First-principles data

Q: What does PBE+D3(BJ) give for the (110) surface plane of fcc Ca (t_film = 9.8 Å)?
A: The D(E) averaged from about 0.2 eV below to about 0.2 eV above EF is 1.369 states/eV per atom.

Q: What does PBE give for the (10-10) surface of VTaC2 [R-3m] (5.3 Å film)?
A: The work function is 4.28 eV.

Q: What does PET-OMAD-S+D3(BJ) (machine-learned potential) give for a two-dimensional (2D) nanosheet of monoclinic NbGaS2Se2 [Pm] (number of layers: 1)?
A: The cleavage energy is 0.69 J m⁻².

Task: estimate the vdW-DF-cx result for the (001) surface plane of tetragonal MoSi2 (t_film = 15.6 Å).
Answer: work function 4.59 eV
Experimentally, MoSi2 (I4/mmm) has a work function of 4.73 eV.

Q: What does HSE03 give for ilmenite-type NbNaO3?
A: The calculated lowest direct bandgap is 5.349 eV.
As measured, NbNaO3 (Pbcm) has a smallest direct gap of 4.45 eV (295 K, spectroscopic ellipsometry).

Q: What does PBE give for the (100) surface plane of ferroelectric orthorhombic ZrO2 (t_film = 10.5 Å) (remark: doubtful: it includes the strain energy of another functional's geometry)?
A: The γ_surf is 1.13 J m⁻².
As measured, ZrO2 (monoclinic, P21/c) has a mean surface energy of 2.9 J/m² (surface enthalpy, hydrated surface, averaged over facets, calorimetry on nanoparticles).

Q: What does r2SCAN give for trigonal ZnMg2O3 [P-3m1]?
A: The lattice parameter a is 2.992 Å and the unit cell dimension c is 7.306 Å.

Q: What does PBEsol give for orthorhombic Cu2SrO3 [Cmmm]?
A: The D(E) averaged from about 0.4 eV below to about 0.4 eV above EF is 0.309 states/eV per atom.